At the PBEsol level, Ca3TeO6 (space group R-3) shows a Debye temperature derived from elastic moduli of 525.8 K.
At the r²SCAN+D3(BJ) level, Ta<sub>2</sub>HfS<sub>4</sub>Te<sub>2</sub> (space group P3m1, no. 156) shows a density ρ of 7.656 g/cm3, a mean nearest-neighbor separation of 2.622 Å, a unit-cell parameter a of 3.366 Å, a c-axis length of 20.42 Å and an average distance from the Hf site to its 6 nearest neighbors of 2.913 Å.
At the rev-vdW-DF2 level, Al<sub>5</sub>PtPd<sub>2</sub> (space group I4/mmm, no. 139) shows a theoretical band gap of 0.0 eV.
According to LDA, Co<sub>2</sub>AgNi (space group P4/mmm, no. 123) (remark: doubtful: it includes the strain energy of another functional's geometry) has a formation enthalpy of 0.4 eV atom⁻¹.
At the PBEsol level, CoTi2S4 (space group C2/m) (at 2 GPa) shows a unit-cell parameter a of 12.22 Å, a cell length b of 3.296 Å, a c-axis length of 5.673 Å, a density ρ of 4.607 g/cm3 and a mean nearest-neighbor separation of 2.295 Å. Experiment gives CoTi2S4 (C2/m) b = 3.404 Å (neutron powder diffraction, on the paper's own axes).
At the HSE06 level, Ga<sub>4</sub>C<sub>3</sub> (space group R-3m, no. 166) (using the Al<sub>4</sub>C<sub>3</sub> cell parameters) shows a theoretical band gap of 1.6 eV.
At the MS-B86bl level, Ag<sub>2</sub>Li<sub>2</sub>TiS<sub>4</sub> (space group Cm, no. 8) shows a m<sub>h</sub>* (harmonic average over directions) of 2.723 mₑ.
According to r²SCAN, TiNi6Ga (space group P4/mmm) (+1.8% shear strain between [100] and [001]) has a density of states within about 0.2 eV of the Fermi energy of 0.763 states/eV per atom, a strain energy per atom of 1.573 meV per atom and a τ<sub>shear</sub> of 2.491 GPa.
According to PET-OMat-S (machine-learned potential), SrCoSn<sub>2</sub>Ge (space group I4mm, no. 107) has a single-crystal elastic constant C44 of 28.13 GPa, a VRH Poisson's ratio of 0.288, a speed of sound (longitudinal, polycrystalline) of 3.990 km s⁻¹, a transverse sound velocity v<sub>t</sub> of the polycrystalline aggregate of 2.177 km s⁻¹ and a Debye temperature derived from elastic moduli of 254.2 K.
At the r²SCAN level, In<sub>4</sub>AlN<sub>3</sub>P<sub>2</sub> (space group Cm, no. 8) shows a density of states within about 0.2 eV of the Fermi energy of 0.037 states/eV per atom.
According to r²SCAN, TiC (space group P-6m2) has an atomic volume of 11 Å³/atom. In the lab, TiC (Fm-3m) shows a volume of 10.13 Å³/atom (diffraction).
At the PBEsol+D3(BJ) level, C<sub>6</sub>F<sub>8</sub>O<sub>4</sub> (space group P-1, no. 2) (under uniaxial strain of -3% in the [100] direction) shows a theoretical minimum direct band gap of 3.053 eV.